Compound & Space group & System & Method & Volume [Å³ per atom] & observed \\
\hline
monoclinic Cd₄Mg₂TeSSe₄ & No. 12 & (001) biaxial strain, ε = -2.25% & SevenNet-l3i5 (machine-learned potential) & 23 & - \\
rhombohedral SnCd₃S₃Te & No. 160 & - & GGA-PBEsol & 27 & - \\
trigonal Zn₂CdSe₃ & No. 156 & at 1.5 GPa & Stillinger-Weber (force field) & 24 & - \\
rhombohedral CrBaF₆ & No. 166 & - & MACE-MPA-0 (machine-learned potential) & 15 & volume = 13.83 Å³/atom (diffraction) \\
rhombohedral Cu₂PtLa & No. 160 & - & r2SCAN meta-GGA & 19 & - \\
trigonal SnHfS₂Se₂ & No. 164 & - & r²SCAN+D3(BJ) & 24 & - \\
Hf2CAs & P63/mmc & - & DFT-LDA & 15 & - \\
tetragonal K₃O₄F & No. 139 & - & r2SCAN meta-GGA & 17 & - \\
trigonal CuIrLaCa & No. 156 & - & GGA-PBEsol & 24 & - \\
rhombohedral NbCsBr₆ & No. 166 & - & GGA-PBEsol & 37 & - \\
tetragonal TaCuAg₂Te₄ & No. 111 & at 6 GPa & r²SCAN+D3(BJ)-ATM & 26 & - \\
Sc2S3 & R-3c & - & PET-OMAD-S (machine-learned potential) & 21 & - \\